compound, space group, system, theory, remark, result, lab value
Al₃In₃N₅P, No. 156, "(0001) biaxial strain, ε = +0.75%", DFT-r2SCAN, -, strain energy E_s 1.223 meV atom⁻¹; mean in-plane normal stress in the tension-positive convention 1.970 GPa, -
MnLiAsO₄, No. 82, -, PBE+U, -, magnetization M 0.71 μB per atom, -
Sr2CoF6, Cmce, -, PBE+U, -, unit-cell edge length a 16.85 Å; b 5.779 Å; c lattice constant 5.775 Å, -
Na₃BN₂, No. 14, "(100) biaxial strain, ε = +1.6%", DFT-r2SCAN, -, longest N–neighbour distance in the first coordination sphere 1.350 Å, -
BiMg₂, No. 191, -, DFT-r2SCAN, -, average volume per atom 25.8 A^3/atom, -
MgCu2-type V₂Zr, -, "(001) biaxial strain, ε = +1.2%", DFT-PBEsol, without LO-TO splitting, top zone-centre optical mode 252 cm⁻¹, -
Zr₂CaBaO₆, No. 123, -, DFT (LDA), -, average volume per atom 13.7 A^3/atom, -
Co₃Mn₃AsP₂, No. 189, -, PET-OMat-S (machine-learned potential), -, average volume per atom 11.9 A^3/atom, -
Pt₃Co₃Fe₂, No. 47, -, DFT-PBE, -, ΔE_f -0.14 eV/atom, -
SnO₂, No. 20, -, DFT-PBE, without LO-TO splitting, top zone-centre optical mode 843 cm⁻¹, SnO2 (P42/mnm): highest zone-centre phonon = 781 cm⁻¹ (Raman)
Al2PAs, R3m, +1.2% biaxial strain in the (0001) plane, GFN1-xTB (tight binding), -, strain energy E_s 2.718 meV atom⁻¹; mean in-plane normal stress in the tension-positive convention 1.656 GPa, -
HfSnSSe3, P3m1, +2% biaxial strain in the (0001) plane, GW (G₀W₀@LDA), -, calculated E_gap 0.89 eV, -